{"formula": "monoclinic Cl2Mn", "sg": "#12", "xc": "HSEsol", "largest single-site spin moment (m_max) [Bohr magnetons]": 4.556}
{"formula": "monoclinic PtS4Zr", "sg": "#10", "xc": "hybrid DFT (HSE06)", "calculated energy gap [eV]": 1.28}
{"formula": "bcc Fe", "measured": "volume = 11.78 Å³/atom (298 K, diffraction)", "xc": "RPBE", "average volume per atom [Å^3/atom]": 11.8}
{"formula": "tetragonal H2K5P", "sg": "#123", "xc": "PBE+D3(BJ)", "remark": "without LO-TO splitting", "ω_max(Γ) [cm-1]": 703}
{"formula": "HfS2Se2Sn", "case": "nanosheet, +1% uniaxial strain along the shortest lattice vector", "xc": "DFT-PBE", "a-axis lattice constant [Å]": 3.757, "unit cell dimension b [Å]": 6.587, "average nearest-neighbor distance [Å]": 2.595, "distance between the outermost atomic planes [Å]": 3.080, "minimum first-shell distance around Sn [Å]": 2.631, "longest Sn bond length in the first coordination shell [Å]": 2.793}
{"formula": "trigonal MoSSe", "sg": "#164", "case": "under uniaxial strain of -1.5% in the [11-20] direction, other dimensions fixed", "xc": "GFN1-xTB (tight binding)", "remark": "doubtful: it relaxed to a cell whose proportions differ from the given one's by over 8%", "energy difference ΔE with respect to the unstrained lattice [meV atom⁻¹]": 1.900, "uniaxial tensile stress (negative in compression) [GPa]": -2.174}
{"formula": "orthorhombic BaO6PbTi2", "sg": "#38", "case": "at a pressure of 6 GPa", "xc": "DFT-PBEsol", "a-axis lattice constant [Å]": 7.799, "unit cell dimension b [Å]": 5.551, "c-axis length [Å]": 5.571, "ρ [g/cm³]": 7.383, "average nearest-neighbor distance [Å]": 2.044, "minimum first-shell distance around Pb [Å]": 2.529}
{"formula": "rhombohedral O3Sc2", "sg": "#167", "measured": "O3Sc2 (C-type (bcc), Ia-3): formation enthalpy = -1909 kJ/mol (298.15 K)", "xc": "DFT-PBEsol", "ΔHf [eV atom⁻¹]": -3.63}
{"formula": "orthorhombic TiW", "sg": "#65", "case": "uniaxially strained by +1.5% along [010]", "xc": "DFT (r2SCAN)", "lowest q = 0 optical phonon frequency ν_opt (minus sign if imaginary) [cm-1]": 147.1}
{"formula": "rhombohedral LiNaNbO6Ta", "sg": "#146", "case": "(0001) in-plane biaxial strain of -0.8%", "xc": "HSE06@PBE", "calculated energy gap [eV]": 5.16}
{"formula": "orthorhombic NbS8W3", "sg": "#25", "case": "at a pressure of 8 GPa", "xc": "r2SCAN+D3(BJ)", "density of states N(E) averaged over approximately EF ± 0.4 eV [states/eV per atom]": 0.210}
{"formula": "tetragonal Cd2PbSSe2", "sg": "#119", "xc": "DFT (r2SCAN)", "remark": "doubtful", "mh* (harmonic average over directions) [m_0]": 1.193}